First-principles data

Within PBE, an As dopant on a Si site in LaMn2Si2 (space group I4/mmm, No. 139) (on 1 of 10 sublattice sites) is found to have a density of states within about 0.4 eV of the Fermi level of 0.668 states/eV per atom, a spin polarisation near the Fermi level of -20.76 %, a net spin moment of the cell of 17.89 μB and a largest spin moment on one atom of 1.867 μB.
Within PBE, CoNiGeSi(110) (space group P4mm, No. 99) (8.9 Å thin film) is found to have a work function of 4.76 eV.
Within PBEsol, the (001) surface of NaMgAs (space group P4/nmm) (21.6 Å film) (remark: doubtful: it includes the strain energy of another functional's geometry) is found to have a surface energy of 0.29 J/m2.
ordered AlAs0.5Sb0.5 (space group R3m, No. 160) was studied in PBE0@PBE, where its calculated band gap equals 1.58 eV.
A neutral vacant Sb site (site 1 of 2) in ordered InP0.4As0.2Sb0.4 (space group P1, No. 1) (30 atoms/cell) was studied in r2SCAN, where its mean outward shift of the defect site's first shell of neighbours equals -0.445 Å and its largest shift of a host atom equals 0.669 Å.
Within PBEsol, a 2D form of BiSb3TeSe5 is found to have an ionization energy of 5.45 eV.
An As dopant on a Si site (site 1 of 4) in ordered Zr0.5Ti0.5PdSi2 (space group Pm, No. 6) (on 1 of 16 sublattice sites) was studied in r2SCAN, where its density of states within about 0.4 eV of the Fermi level equals 0.339 states/eV per atom.
A sheet of Sn2S3Se (space group Cm) (2 layers) was studied in r2SCAN+D3(BJ), where its mean distance to the nearest neighbour equals 2.593 Å, its height between the outermost atoms equals 9.125 Å and its mean spacing of the layers equals 6.055 Å.
ordered CdS0.5Se0.5 (space group R3m, No. 160) was studied in PBEsol, where its lattice constant a equals 4.203 Å and its lattice constant c equals 20.63 Å.
A N dopant on an O site in layered α-LiAlO2 (in-plane biaxial strain of -0.75%, (0001) orientation (pseudocubic {111}), 1-in-14 substitution) was studied in PBEsol+D3(BJ), where its net spin moment of the cell equals 1 μB and its largest spin moment on one atom equals 0.656 μB.
Within PET-OMat-S (machine-learned potential), NbMoSn2S5Se3 (space group Cm, No. 8) (remark: doubtful: it includes the strain energy of another functional's geometry) is found to have a formation energy of -0.47 eV/atom.
Within PBE+D3, a 2D form of ordered GaTe0.5Se0.5 (space group R3m, No. 160) (1 monolayer) is found to have a calculated smallest direct gap of 1.428 eV. Experiment gives GaTe0.5Se0.5 (alloy, monoclinic, C2/m) a band gap of 1.8 eV (nanostructure, photoluminescence).
Within PBEsol+D3(BJ), MgHg2S3(11-20) (space group P3m1, No. 156) (8.2 Å thin film) is found to have an ionization energy of 5.94 eV.
Within LDA, L12 PdAu3(111) (9.3 Å thin film) (remark: doubtful: it includes the strain energy of another functional's geometry) is found to have a surface energy of 1.34 J/m2.
A neutral vacant W site (next to 3 S and 3 Se) in ordered W0.4Mo0.6S0.6Se1.4 (space group Cm, No. 8) (30-atom supercell, elemental reference states) was studied in r2SCAN+D3(BJ), where its formation energy equals 5.87 eV.
Within PBE, P substituting for C (next to 6 Nb) in ZrNb3C4 (space group R-3m) (1 in 16) (remark: doubtful: it includes the strain energy of another functional's geometry) is found to have a substitution energy of 0.88 eV.
Within r2SCAN, a neutral vacant Ti site in TiNbSi4 (space group F222, No. 22) (36 atoms/cell) is found to have a density of states within about 0.4 eV of the Fermi level of 0.295 states/eV per atom.
Within RPBE, a neutral P interstitial in Ga6PAs2Sb3 (space group Pm) (24-atom cell) (remark: doubtful) is found to have a net spin moment of the cell of 0.133 μB and a largest spin moment on one atom of 0.059 μB.
Within PBE, CrAs(010) (space group Pnma, No. 62) (5.4 Å thin film) is found to have a mean distance to the nearest neighbour of 2.450 Å, a distance between the film's outermost nuclei of 3.681 Å and a shortest distance between two atoms of 2.449 Å.
Within PBE, a Sb dopant on a Si site (9-fold site) in Ta5Si3 (space group Fmmm, No. 69) (on 1 of 12 sublattice sites) is found to have a density of states within about 0.4 eV of the Fermi level of 0.393 states/eV per atom.
Within vdW-DF-cx, ZrTa2C3(001) (space group Immm, No. 71) (14.5 Å thin film) is found to have a work function of 4.15 eV.
Within HSE06, rutile TiO2(100) (space group P42/mnm, No. 136) (13.9 Å thin film) is found to have a calculated smallest direct gap of 3.671 eV. In the lab, bulk TiO2 (rutile, P42/mnm) shows a smallest direct gap of 3.2 eV.
In substituting for Zn in Mg3ZnS4 (space group P-6m2) (1 in 4) was studied in r2SCAN (remark: doubtful: the moment doesn't fit the electron count, so bands are partly filled on this k-mesh), where its net spin moment of the cell equals 0.555 μB and its largest spin moment on one atom equals 0.172 μB.
A sheet of Janus SnSSe (space group P3m1) (2 layers) was studied in LDA, where its cleavage energy equals 0.19 J/m2.